Calculated properties

compound & space group & case & method & volume [Å^3/atom] & measured \\
\hline
monoclinic Cu₂La₂Ba₂Se₃S₃ & Pm & +4.5% biaxial strain in the (001) plane & r²SCAN & 30 & - \\
SbCl5 & P21/c & at 2 GPa & r2SCAN+D3(BJ) & 24 & SbCl5 (P21/c) at ambient pressure: volume 27.27 Å³/atom (diffraction) \\
orthorhombic Bi₂ZnMgBa & Cmc2₁ & - & PBEsol & 30 & - \\
cubic CuAu & Pm3̄m & -2.4% biaxial strain in the (001) plane & PBEsol & 14 & unstrained CuAu (P4/mmm): volume 14.39 Å³/atom (diffraction) \\
monoclinic Ti₂CN & C2/m & -1.5% uniaxial strain along [100] & GFN1-xTB (tight binding) & 9 & - \\
tetragonal VNb₈ & I4/mmm & - & PBEsol & 17 & - \\
tetragonal GaRu₂V & P4/mmm & - & PET-MAD-S 1.6 (machine-learned potential) & 13 & - \\
triclinic Sn₄Ge₄SeSTe₆ & P1̄ & +2.4% biaxial strain in the (001) plane & r²SCAN & 29 & - \\
tetragonal Pb₃SnZn₂Rh₈Fe₂ & I4/mmm & +1.6% uniaxial strain along [001] & PBEsol & 15 & - \\
tetragonal Mn₄V₂GeSi & I4mm & - & PBEsol & 11 & - \\
monoclinic Ni₈RhFe₃ & C2/m & - & PBEsol & 11 & - \\
orthorhombic Ga₂Ru & Fddd & +1% biaxial strain in the (001) plane & MS1 & 14 & - \\